Calculated properties

Task: estimate the DFT (LDA) result for Sr3ZrHfTiO9 [Amm2].
Answer: average volume per atom 12.9 Å³/atom

Q: What does DFT-PBE give for Pd3Ni5Si8 [Cm]?
A: The average volume per atom is 13.3 Å³/atom.

In experiments on RuO2 (P42/mnm), the volume is 10.45 Å³/atom (diffraction).
Task: estimate the DFT-PBEsol result for RuO2 [Fm-3m].
Answer: average volume per atom 9.0 Å³/atom

As measured, MgO (Fm-3m) at ambient pressure has a volume of 9.34 Å³/atom (diffraction).
Q: What does DFT-r2SCAN give for B1 MgO (under 20 GPa)?
A: The average volume per atom is 8.4 Å³/atom.

Q: What does PET-OMat-S+D3(BJ) (machine-learned potential) give for CsTlP2S6 [Imm2]?
A: The average volume per atom is 26.9 Å³/atom.

As measured, AlN (P63mc) has a volume of 10.43 Å³/atom (diffraction).
Q: What does rVV10 give for AlN [P-6m2]?
A: The average volume per atom is 12.9 Å³/atom.

Q: What does DFT-PBEsol give for σ-Ta2Al [P42/mnm] (at 10 GPa)?
A: The average volume per atom is 15.9 Å³/atom.

Task: estimate the DFT (LDA) result for Cu2VN2Br [P-6m2].
Answer: average volume per atom 11.4 Å³/atom

Q: What does PET-OMat-S (machine-learned potential) give for TaNb2C3 [C2/c]?
A: The average volume per atom is 11.4 Å³/atom.

Q: What does DFT-PBE give for In5AlN4P2 [Cm]?
A: The average volume per atom is 17.9 Å³/atom.

When Tl (P63/mmc) is measured, the volume is 28.04 Å³/atom (5 K, diffraction).
Task: estimate the DFT-PBEsol result for Tl [P63/mmc].
Answer: average volume per atom 28.6 Å³/atom

Q: What does DFT-r2SCAN give for Ni3Sn2Bi2 [C2/m]?
A: The average volume per atom is 19.3 Å³/atom.